Compound; Space group; System; experiment; Theory; Remark; Result
LaGaSe2 (lanthanum gallium selenide); Pm; -; -; r²SCAN+rVV10; -; E_f -1.6 eV/atom
CrB-type nickel monoboride; -; temperature: 1600; -; PET-MAD, by classical dynamics; -; mean linear thermal expansion coefficient from 300 to 1600 K by molecular dynamics with a universal interatomic potential 16.3 ×10⁻⁶ K⁻¹
molybdenum; -; -; volume 15.57 Å³/atom (diffraction); r²SCAN; -; cell volume per atom 16 Å3/atom
ZnZr6N3 (zinc zirconium nitride); P21/m; (20-1) surface; -; r²SCAN; -; surface energy per unit area 1.6 J/m^2
Y2ScN3 (yttrium scandium nitride); P-3m1; -; -; r²SCAN; -; "calculated density 5.41 g/cm^3; energy relative to the most stable decomposition products 51 meV/atom; atomisation energy per atom 6.42 eV/atom"
BaSbO3; Fm-3m; -; -; r²SCAN; -; K0 137 GPa
NaScS2 (sodium scandium sulfide); R-3m; -; -; r²SCAN; -; cell volume per atom 20 Å3/atom
La-Co-Ga compound LaCo2Ga; Pmma; -; -; PBEsol; the magnetic order is undecided; "highest magnetic moment on any atom 0.91 Bohr magnetons; μ0M 0.24 T; modulus of the electron spin polarization P(EF) 49 %; magnetic energy difference ΔE = E_other − EFM (lowest-energy other order) 2 meV per magnetic atom"
calcite-type scandium borate; -; -; -; r²SCAN; -; "rigidity modulus 86 GPa; modulus of elasticity in tension 222 GPa"
aluminate sodalite Sr4Al6O12S (111); -; -; -; r²SCAN; may be polar; surface energy per unit area 1.4 J/m^2
CaZrN2; I41/amd; temperature: 1600; -; PET-MAD corrected by r²SCAN, by classical dynamics; -; mean CLTE, 300 K to 1600 K (MD, DFT-corrected potential) 9.1 ×10⁻⁶ K⁻¹
SrCaTi2O6; Cmcm; -; -; r²SCAN; -; "calculated density 4.59 g/cm^3; energy relative to the most stable decomposition products 15 meV/atom; atomisation energy per atom 6.46 eV/atom"
Cr2Ta2O11 (chromium tantalum oxide); R-3m; -; -; r²SCAN+rVV10, harmonic; relaxed again to a c axis 13% shorter than its try's; "lowest Γ-point optical phonon frequency (r2SCAN, negative if imaginary) -29 1/cm; maximum Γ-point phonon frequency ω_max (r²SCAN, no non-analytic term correction) 1091 1/cm; lowest r2SCAN phonon frequency at zone-boundary points q = G/2 (negative if imaginary) -55 1/cm; r2SCAN imaginary soft-mode frequency (most negative value, 0 if none) -55 1/cm; maximum phonon frequency (r2SCAN) 1102 1/cm"
Ce-Ni-Zn compound CeNi6Zn6; Immm; -; -; r²SCAN; -; "rigidity modulus 54 GPa; modulus of elasticity in tension 144 GPa"
Sc3NiGe2 (scandium nickel germanide); Pnma; -; -; r²SCAN; -; cell volume per atom 19 Å3/atom
Sc-Fe compound Sc2Fe; I4/mmm; compare: elements; -; LDA; -; "LDA equilibrium volume 17.42 Å3/atom; LDA-calculated formation enthalpy ΔHf at 0 K -0.158 eV/atom; highest LDA on-site magnetic moment 0.00 Bohr magnetons"